Simulation summary

NbWMo2Te8 (Pmm2) by PET-OMat-S (machine-learned potential) (remark: doubtful: it includes the strain energy of another functional's geometry) -> formation enthalpy -0.27 eV/atom
Li8AgAuBr6 (Immm) by PET-OMAD-S (machine-learned potential) -> arithmetic mean of the Voigt and Reuss shear moduli 16.28 GPa, Young's modulus (Voigt–Reuss–Hill average) 40.66 GPa, Poisson's ratio (Voigt–Reuss–Hill average) 0.249, speed of sound (longitudinal, polycrystalline) 3.320 km/s, transverse sound velocity vt of the polycrystalline aggregate 1.920 km/s, ΘD (elastic) 234.8 K
orthorhombic Mn2Nb5Ta5 (Pmmm) by PBEsol -> volume 16.3 Å³ per atom
orthorhombic ZnCdCaSe3 (Imm2) by M06-SX -> calculated smallest direct gap 2.451 eV
orthorhombic TiLa3O4Cl5 (Pnma), -2% biaxial strain in the (100) plane by PBEsol -> direction-averaged hole mass mh (harmonic mean) 0.876 m0, total energy per atom referenced to zero strain 6.448 meV per atom, ⟨σ∥⟩ (tension positive) -2.842 GPa
RuN3O3I (P63mc) by HSE06+D3 -> volume 21.5 Å³ per atom
tetragonal ZnPd2Co (P4mm) by r²SCAN -> DOS near EF (about ±0.2 eV) 0.510 states/eV per atom, average band velocity magnitude at EF 4.465 10⁵ m/s, degree of spin polarisation around EF -27.15 %, maximum local spin moment 1.940 μ_B, orbital moment m_orb of the most strongly magnetic element 0.094 μ_B
MnGa2Se4 (I-4), +1% uniaxial strain along [001] by TPSS -> maximum local spin moment 4.293 μ_B, total energy per atom referenced to zero strain 0.227 meV per atom, tension-positive uniaxial stress 0.296 GPa [experimental value: unstrained MnGa2Se4 (I-4): ordered moment 4.8 μB (for Mn, neutron powder diffraction at 4.2 and 3 K)]